First-principles data

nickel subsulfide (Ni3S2) (R32, #155) / r2SCAN / V/N 13.1 Å3/atom [experimental value: volume = 13.60 Å³/atom (diffraction)]